Simulation summary

Task: estimate the HSE06 result for Cl substituting for O (site 4 of 6) in MgO in P3m1 (1 in 24) (remark: doubtful: the k-mesh, or the interpolation on it, may be too coarse).
Answer: calculated largest gap near E<sub>F</sub> 4.630 eV
Measurements on undoped MgO (Fm-3m) find a band gap of 7.8 eV.

Q: What does PET-OMat-S (machine-learned potential) give for MgSc4Ag in P4/mmm?
A: The V/N is 23 Å^3/atom.